{"compound": "ordered MoS0.25Se1.75", "space_group": "Cm, No. 8", "method": "GFN1-xTB (tight binding)", "remark": "doubtful: it relaxed to a cell whose proportions differ from the given one's by over 8%", "harmonic mean of the directional hole effective masses [m₀]": 1.242}
{"compound": "ordered SnS1.5Se0.5", "space_group": "Cm, No. 8", "system": "P3m1 order", "method": "PET-OMAD-S+D3(BJ) (machine-learned potential)", "energy relative to the P2/m ordering [meV atom⁻¹]": 1.872}
{"compound": "TiSi2O6", "space_group": "C222, No. 21", "system": "at 6 GPa", "method": "rigid-ion Morse (force field)", "average volume per atom [A^3/atom]": 14.8}
{"compound": "YInGa2O6", "space_group": "R3, No. 146", "method": "DFT-LDA", "calculated direct gap E_g,dir [eV]": 2.680}
{"compound": "hcp Ta", "space_group": "P63/mmc", "method": "MS2", "average volume per atom [A^3/atom]": 18.1, "measured": "Ta (P-421m): volume = 18.44 Å³/atom (295 K, diffraction)"}
{"compound": "TiPtNi2Si4", "space_group": "Pm, No. 6", "method": "WC", "remark": "doubtful: the average over energy may be far from the value at the Fermi level itself, and can even change the other way", "density of states N(E) averaged over approximately E_F ± 0.2 eV [states/eV per atom]": 0.578}
{"compound": "TaNbCN", "space_group": "P3m1, No. 156", "system": "+2.4% biaxial strain in the (0001) plane", "method": "GGA-PBEsol", "strain perpendicular to the (0001) plane [%]": -1.421}
{"compound": "AuC12", "system": "nanosheet", "method": "rev-vdW-DF2", "density of states N(E) averaged over approximately E_F ± 0.2 eV [states/eV per atom]": 0.102}